wulfenite (PbMoO₄)
functional: revPBE+D3
remark: D3 may have made this false
bulk modulus K: 47 GPa
experiment: bulk modulus 72.4 GPa (wulfenite, single crystal, 298 K, adiabatic)

layered LiCoO₂
functional: revPBE
bulk modulus K: 138 GPa
experiment: bulk modulus 149 GPa (powder, high-pressure X-ray diffraction)